First-principles data

PET-OMat-S (machine-learned potential) gives Mg<sub>2</sub>CdZn<sub>2</sub>Se<sub>5</sub> in I-4m2, tetragonal a volume per atom of 26.1 Å³ per atom. r2SCAN predicts that a Si<sub>In</sub> center (next to 1 As and 3 P) in In<sub>2</sub>Ga<sub>2</sub>P<sub>3</sub>As in Cm, monoclinic (25% Si substitution) has a lattice parameter a of 14.83 Å, a b-axis lattice constant of 3.981 Å, a lattice constant c of 6.998 Å, a mean dopant–neighbour distance over the 4 closest atoms of 2.321 Å and a per-atom volume change ΔV/V<sub>0</sub> of -3.630 %. vdW-DF2 predicts that Zr<sub>5</sub>MoRh<sub>4</sub> (110) in P4/mmm, tetragonal (7.0-Å-thick slab) (remark: doubtful: it includes the strain energy of another functional's geometry) has an E<sub>surf</sub> of 1.48 J m-2. PET-OMAD-S (machine-learned potential) gives Sc<sub>3</sub>Ru<sub>2</sub>Ir in P4/mmm, tetragonal a bulk modulus B of 148 GPa. r2SCAN gives BeMg<sub>2</sub>SeS<sub>2</sub> in Cm, monoclinic (remark: doubtful) an electron effective mass m* of 0.42 m0. r2SCAN gives a neutral As-on-Au antisite in LaAuAs in P3m1 (27-atom cell) (remark: doubtful: a reported test of magnetic order or of stability may not show what is said of it) a maximum host-atom displacement of 0.877 Å. vdW-DF3-opt2 predicts that Sc<sub>4</sub>GeO<sub>8</sub> (100) in C2/m, monoclinic (5.0-Å-thick slab) (remark: doubtful: it includes the strain energy of another functional's geometry) has an E<sub>surf</sub> of 1.24 J m-2. r2SCAN+SOC gives PdCu<sub>5</sub> (100) in Cmmm, orthorhombic (5.5-Å-thick slab) a work function φ of 4.70 eV. PBEsol gives RbKCdO<sub>2</sub> in I4mm, tetragonal an E<sub>form</sub> of -1.12 eV per atom. r2SCAN gives Rh<sub>5</sub>Ni<sub>4</sub> (101) in I4/mmm, tetragonal (9.9-Å-thick slab) a mean NN distance of 2.510 Å, a geometric slab thickness excluding atomic radii of 8.665 Å and a minimum interatomic distance of 2.437 Å. r2SCAN predicts that NaReF<sub>6</sub> (110) in Fm-3m, cubic (8.9-Å-thick slab) has a valence band maximum below the vacuum level of 6.17 eV. HSE06 gives Si substituting for P in Sn3PO4F3 in R3 (1 in 4) a calculated max. energy gap near E<sub>F</sub> of 4.628 eV and a calculated HOMO-LUMO energy gap ΔE<sub>HL</sub> of 0.000 eV. As measured, Sn3PO4F3 (R3) has an optical gap of 4.31 eV (at room temperature, by diffuse reflectance, on a powder).